[SevenNet-l3i5 (machine-learned potential)] Ti2NiSi6 (Immm) (remark: doubtful: it relaxed to a cell whose proportions differ from the given one's by over 8%; without LO-TO splitting): highest phonon wavenumber at q = 0 (without LO–TO splitting) = 435 cm⁻¹
[PBEsol] WMoO6 (P4cc) (remark: doubtful): conduction-band effective mass = 0.25 m0
[vdW-DF-cx] Zn₈S₅Se₃ (P3m1) (remark: doubtful: it includes the strain energy of another functional's geometry): E_f = -0.78 eV/atom
[PBE] GaAl₃O₆ (R3̄), ε = +2% along [112̄0], all other strain components zero: theoretical band gap = 4.30 eV; vs lab value: GaAl3O6 (alloy, R-3c): band gap = 7.88 eV (film, XPS energy-loss onset)